Computed values

## orthorhombic Cd₃SSeTe(010) slab (Imm2), 4.4 Å film
HSE06@PBE results
ionization energy: 5.90 eV

## rhombohedral BaSc₂B₂O₇ (R32)
MACE-MPA-0 (machine-learned potential) results
bulk modulus B: 74 GPa

## orthorhombic BaAg₂TiS₄ (I222), point defect v_{Ti}×, 32-atom cell, from the pure elements
DFT-r2SCAN results
E_f: 7.17 eV

## trigonal MgZn₂O₃ (P3m1), point defect Cu_{Zn} (site 1 of 4), 1 in 12
TPSS results
net spin magnetization integrated over the cell: 1 μ_B
largest local spin magnetic moment μ_spin: 0.595 μ_B

## orthorhombic TaNb₂BiO₁₀ (Amm2), point defect v_{O}× (site 2 of 6), 28-atom cell
DFT-PBE results
mean outward displacement of first-shell atoms from the defect site: 0.083 Å
greatest distance moved by any host atom: 0.657 Å

## cubic La₃Ga(111) slab (Pm3̄m), 8.6 Å film
LDA (VWN) results
remark: doubtful: it includes the strain energy of another functional's geometry
surface energy γ: 0.92 J m⁻²

## cubic Ge₃N₄ (I4̄3d), point defect v_{N}×, 28-atom cell
DFT-PBEsol results
largest local spin magnetic moment μ_spin: 0.106 μ_B

## Cu2ZnSnS4 (I-4), In substituting for Sn, 1 in 4
MACE-MPA-0 (machine-learned potential) results
substitutional energy: -0.39 eV

## orthorhombic FeCoB(110) slab (Fmmm), 7.2 Å film
DFT-PBE results
workfunction: 4.40 eV

## BiSbS3 (Cm), sheet, 3 layers
PBE+D3(BJ) results
average nearest-neighbor distance ⟨d_NN⟩: 2.566 Å
thickness t measured between outermost atomic centres: 24.34 Å
avg. interlayer spacing: 8.883 Å

## monoclinic HfSe₂(001) slab (P2₁/c), 13.2 Å film
RPBE results
ionization energy: 5.24 eV

## PbSn3O8 (Cmmm)
SevenNet-0 (machine-learned potential) results
remark: without LO-TO splitting
top zone-centre optical mode: 665 cm-1

## chalcopyrite CdGeAs₂(110) slab, 4.2 Å film
HSEsol results
ionization energy: 5.76 eV

## CdI2-type TiTe₂, point defect I_{Te}, 1 in 18
TPSS results
DOS within ~0.4 eV of E_F: 0.509 states/eV per atom

## Ti2SO (Imm2), (010) surface, 6.1 Å film
DFT-r2SCAN results
workfunction: 3.57 eV

## rhombohedral LiNbO₃ (R3c)
SevenNet-0 (machine-learned potential) results
atomic volume: 11.1 Å^3/atom
measured: volume 10.55 Å³/atom (diffraction)